At the HSE06@PBE level, the (11-20) surface plane of alpha-lithium gallate (film 8.7 angstroms in thickness) shows an ionization potential of 7.21 eV.

According to r2SCAN+rVV10, a sheet of PbPTe3 (space group R-3) (2 layers) has an ionization potential of 5.32 eV.

According to LDA, the (110) surface plane of B3 zinc oxide (film 8.1 angstroms in thickness) has an ionization potential of 6.27 eV. As measured, ZnO (P63mc) has an ionisation energy of 7.3 eV (n-type, photoelectric emission).

At the HSE06 level, the (100) surface plane of ordered Hf0.5Zr0.5O2 (space group Cmmm, no. 65) (film 10.3 angstroms in thickness) shows an ionization potential of 8.02 eV.

According to LDA, the (100) surface plane of t-zirconia (film 7.2 angstroms in thickness) has an ionization potential of 6.20 eV.

At the PBEsol level, the (110) surface plane of ordered HgS0.5Se0.5 (space group Pmc2_1, no. 26) (film 7.4 angstroms in thickness) shows an ionization potential of 5.39 eV.

At the PBE+D3 level, a (100) slab of InGa2P2As (thickness ≈ 8 Å, indices referred to the ordered cell, Sb substituted for the outermost As) shows an ionization potential of 4.98 eV.

According to PBEsol, the (11-20) surface of In5As3Sb2 (space group R3m) (8.9 Å film) has an ionization potential of 4.76 eV.

According to HSE06@PBE, the (100) surface of Ga4AlP5 (space group I-4) (17.4 Å film) has an ionization potential of 5.05 eV.

At the PBE+D3 level, the (100) surface of LaSbO4 (space group Pbcn) (8.1 Å film) shows an ionization potential of 6.44 eV.

According to r2SCAN, the (11-20) surface plane of GaAlNP (space group R3m, no. 160) (film 5.1 angstroms in thickness) has an ionization potential of 4.63 eV.

At the r2SCAN+D3(BJ) level, the (11-20) surface plane of ordered InP0.5As0.5 (space group P3m1, no. 156) (film 8.4 angstroms in thickness) shows an ionization potential of 5.47 eV.

According to HSE06@PBE, the (11-20) surface plane of w-boron nitride (space group P6_3mc, no. 186) (film 7.7 angstroms in thickness) has an ionization potential of 7.54 eV.

At the PBE level, the (010) surface plane of InGa2P3 (space group Imm2, no. 44) (film 11.8 angstroms in thickness) shows an ionization potential of 5.14 eV.

At the LDA level, an atomically thin sheet of 2H-tungsten disulfide (3 layers thick) shows an ionization potential of 5.26 eV. Experiment gives WS2 (R3m) an ionisation energy of 5.74 eV (film, 1 layer).

At the r2SCAN+D3(BJ) level, the (11-20) surface of MgSnN2 (space group R3m) (3.4 Å film) shows an ionization potential of 5.56 eV.

At the PBE level, the (11-20) surface of wurtzite ZnSe (space group P63mc) (6.1 Å film) shows an ionization potential of 5.93 eV. Experiment gives ZnSe (F-43m) an ionisation energy of 6.82 eV (vacuum-cleaved surface).

According to r2SCAN+rVV10, the (001) surface plane of orthorhombic strontium zirconate (space group Pnma, no. 62) (film 5.8 angstroms in thickness) has an ionization potential of 5.63 eV.

According to PBE, the (11-20) surface plane of MgCd2Te3 (space group P3m1, no. 156) (film 4.7 angstroms in thickness) has an ionization potential of 5.59 eV.

According to rev-vdW-DF2, an atomically thin sheet of lead bromide (space group Cmce, no. 64) (1-layer slab) has an ionization potential of 7.18 eV.

According to HSE06@PBE, a sheet of α-SnSe (space group Pnma) (1 layer) has an ionization potential of 4.69 eV. Experiment gives SnSe (orthorhombic (GeS-type, Pnma)) an ionisation energy of 4.92 eV ((100) face, XPS secondary cut-off).

According to PBE, a sheet of FeCl3 (remark: not the ground state) has an ionization potential of 7.21 eV.

At the revTPSS level, the (110) surface of zinc-blende InP (space group F-43m) (6.3 Å film) shows an ionization potential of 5.21 eV. In experiments on it, the ionisation energy is 5.69 eV (zincblende, (110) face, 300 K, photoemission).

According to PBE+D4, an atomically thin sheet of BiSbSeTe2 (space group C2/m, no. 12) (1-layer slab) has an ionization potential of 5.15 eV.

According to PBEsol, the (11-20) surface plane of Sn4PbS3Te2 (space group R3m, no. 160) (film 8.6 angstroms in thickness) has an ionization potential of 4.60 eV.

At the PBE level, the (010) surface plane of Sc2TiSiO7 (space group Cm, no. 8) (film 4.3 angstroms in thickness) shows an ionization potential of 5.25 eV.

According to PW91, the (11-20) surface plane of ordered In0.5Ga0.5As0.5Sb0.5 (space group P3m1, no. 156) (film 6.5 angstroms in thickness) has an ionization potential of 4.83 eV.

According to PBE, the (110) surface plane of PbSnO2 (space group Imma, no. 74) (film 7.9 angstroms in thickness) has an ionization potential of 4.58 eV.

At the HSE06@PBE level, the (111) surface of vacancy-ordered double perovskite Cs2SnCl6 (space group Fm-3m) (12.4 Å film) shows an ionization potential of 7.88 eV.

According to PBEsol, the (110) surface plane of zincblende indium nitride (film 10.6 angstroms in thickness) has an ionization potential of 5.29 eV.

At the HSE06@PBE level, the (100) surface plane of hafnium germanate (space group Cmmm, no. 65) (film 9.8 angstroms in thickness) shows an ionization potential of 8.95 eV.

According to PBEsol, the (110) surface plane of ordered Mg0.5Zn0.5O (space group P4/mmm, no. 123) (film 12.7 angstroms in thickness) has an ionization potential of 4.56 eV.